Computed values

With r2SCAN with its own U and V, we obtain for Mn3Ta2O8 (I41/a) (geometry: r2SCAN+U) a spin moment of Mn of 4.35 μB.
When SrMn2As2 (P-3m1) is measured, the ordered moment is 3.6 μB (trigonal CaAl2Si2-type, for Mn, neutron diffraction). Calculations on SrMn2As2 (P-3m1) with optB86b-vdW yield a spin moment of Mn of 3.48 μB.
Experiment gives MnSO4 (Cmcm) an ordered moment of 4.8 μB (orthorhombic, for Mn, 4.2 K). With AM05, we obtain for α-MnSO4 a spin moment of Mn of 4.08 μB.
In the lab, MnTe2 (Pa-3) shows an ordered moment of 5 μB (pyrite, for Mn). With HSE06+D3, we obtain for pyrite-type MnTe2 (remark: D3 may have made this false) a spin moment of Mn of 4.46 μB.
As measured, TlMnCl3 (phase not stated) has an ordered moment of 4.7 μB (for Mn, 77 K). With vdW-DF-cx, we obtain for cubic perovskite TlMnCl3 (Pm-3m) a spin moment of Mn of 4.20 μB.
With r²SCAN, we obtain for Mn15Si26 (I-42d) a spin moment of Mn of 1.50 μB.
Measurements on BaMn2As2 (I4/mmm) find an ordered moment of 3.88 μB (tetragonal ThCr2Si2-type, for Mn, 10 K, neutron powder diffraction). Calculations on BaMn2As2 (I4/mmm) (using the r²SCAN-relaxed structure) with r2SCAN with its own U and V yield a spin moment of Mn of 4.39 μB.
When MnGeO3 (Pbca) is measured, the ordered moment is 4.27 μB (orthopyroxene (enstatite type), for Mn, 1.1 K, second Mn sublattice, neutron diffraction). Calculations on MnGeO3 (Pbca) with vdW-DF-cx yield a spin moment of Mn of 4.03 μB.